DFT results

formula & symmetry & method & volume [Å3/atom] & measured \\
\hline
Zn3YP3 & P6_3/mmc & DFT (r2SCAN) & 19.3 & - \\
CdI2-type GeI2 & - & r2SCAN+rVV10 & 35.5 & GeI2 (P-6m2): volume = 32.94 Å³/atom (diffraction) \\
Ga2SrB2O7 & Cmcm & DFT (r2SCAN) & 11.7 & volume = 11.67 Å³/atom (diffraction) \\
Ba3BO7P & P6_3mc & DFT (r2SCAN) & 16.2 & - \\
BiBO3 & P2_1/c & DFT (r2SCAN) & 13.1 & volume = 13.07 Å³/atom (diffraction) \\
Cu5O2(AsO4)2 & P-1 & DFT (r2SCAN) & 11.5 & - \\
Mo2BaRb2O8 & R-3m & DFT (r2SCAN) & 18.2 & - \\
Zr3GaC2 & P63/mmc & DFT (r2SCAN) & 15.7 & - \\
VN2F4 & P2/m & r2SCAN+U+rVV10 & 14.8 & - \\
HfSrBaS4 & I4mm & r2SCAN+rVV10 & 26.4 & - \\
Ag2SrO3 & Pmmn & DFT (r2SCAN) & 15.4 & - \\
Y2HfO5 & Pnma & DFT (r2SCAN) & 13.7 & - \\
Ba4BiPO & I4mm & r2SCAN+rVV10 & 34.6 & - \\
Ca3CrN3 & Cmcm & DFT (r2SCAN) & 15.4 & volume = 15.72 Å³/atom (diffraction) \\
AuSiP & R3m & DFT (r2SCAN) & 20.3 & - \\
La2TeS2 & P-3m1 & r2SCAN+rVV10 & 30.1 & - \\
MoAlSr4O8 & Cmmm & r2SCAN+U & 13.3 & - \\
inverse trirutile MoCr2O6 & - & r2SCAN+U & 10.3 & - \\
V4O7F5 & P1 & r2SCAN+U & 12.4 & - \\
AuPO4 & C2/c & DFT (r2SCAN) & 14.2 & - \\
alpha-quartz BeF2 & P3_121 & DFT (r2SCAN) & 10.8 & volume = 11.21 Å³/atom (100 K, diffraction) \\
LaRbSe2 & R-3m & r2SCAN+rVV10 & 33.6 & volume = 33.60 Å³/atom (153 K, diffraction) \\
β-ZrNBr & - & r2SCAN+rVV10 & 18.7 & ZrNBr (Pmmn): volume = 21.37 Å³/atom (diffraction) \\
Cr3In2F8 & P-1 & r2SCAN+U+rVV10 & 16.8 & - \\